Calculations on cubic PrYAl4 (F-43m) (+2% biaxial strain in the (001) plane) with GGA-PBE yield an average volume per atom of 21.6 Å3/atom.
Calculations on a 2D sheet of ordered In0.5Ga0.5Se (+1.6% uniaxial strain along a shortest lattice vector) with HSE06@PBE (remark: doubtful) yield an ionization potential of 6.29 eV.
Calculations on trigonal GaAl2Sb3 (P3m1) with GW (G0W0@PBE) yield a calculated minimum direct energy gap of 0.822 eV.
With rVV10, we obtain for orthorhombic InB2N3 (Fmm2) (on the lattice of GaB2N3) a hole eff. mass (directional harmonic avg.) of 1.077 m0.
Calculations on tetragonal YGe2NbO8 (I-4) with HSE06@PBE yield a calculated minimum direct energy gap of 5.036 eV.
With r²SCAN, we obtain for GaSb (-1.6% uniaxial strain along [001]) a strain energy of 1.360 meV/atom and an applied uniaxial stress (σ > 0 for tension) of -0.953 GPa.
Calculations on cubic RbAlO2 (Fd-3m) with PET-MAD-S 1.6 (machine-learned potential) yield an average volume per atom of 16.1 Å3/atom. In experiments on RbAlO2 (Fd-3m), the volume is 15.47 Å³/atom (diffraction).
Calculations on L12 Ni3Fe (+3% biaxial strain in the (001) plane) with EAM (force field) yield a strain energy of 14.73 meV/atom and an average in-plane stress (σ_xx + σ_yy)/2 (tensile > 0) of 6.090 GPa.
With GGA-PBEsol, we obtain for monoclinic La4O4SSe (P2/m) (+3.6% biaxial strain in the (001) plane, other dimensions held) a calculated E_gap of 2.35 eV.
With GGA-PBE, we obtain for hexagonal ZnBC (P-6m2) an enthalpy of formation of 0.28 eV/atom.
Calculations on a 2D sheet of Ga2Ge2S5 (on the lattice of Sc2Ge2S5) with GGA-PBE yield an ionization potential of 5.54 eV.
With GGA-PBEsol, we obtain for orthorhombic ScTaO2 (Pnnm) (+1% biaxial strain in the (100) plane, other dimensions held) an electronic density of states near the Fermi level (within about 0.2 eV) of 0.304 states/eV per atom, a strain energy of 3.354 meV/atom and an average in-plane stress (σ_xx + σ_yy)/2 (tensile > 0) of 5.685 GPa.
With GGA-PBE, we obtain for cubic CsNaSe (F-43m) a calculated E_gap of 1.56 eV.
With GGA-PBEsol, we obtain for wurtzite CdSe (P63mc) (-3% uniaxial strain along [0001]) (remark: without LO-TO splitting) an ω_max(Γ) of 192 cm^-1.
With rigid-ion Morse (force field), we obtain for rhombohedral Mg4Zn3O7 (R-3m) (remark: without LO-TO splitting) an ω_max(Γ) of 722 cm^-1.
Calculations on Td-WTe2 (-1% uniaxial strain along [010]) with PBE+D3(BJ) yield an electronic density of states near the Fermi level (within about 0.4 eV) of 0.279 states/eV per atom, a strain energy of 1.195 meV/atom and an applied uniaxial stress (σ > 0 for tension) of -1.545 GPa.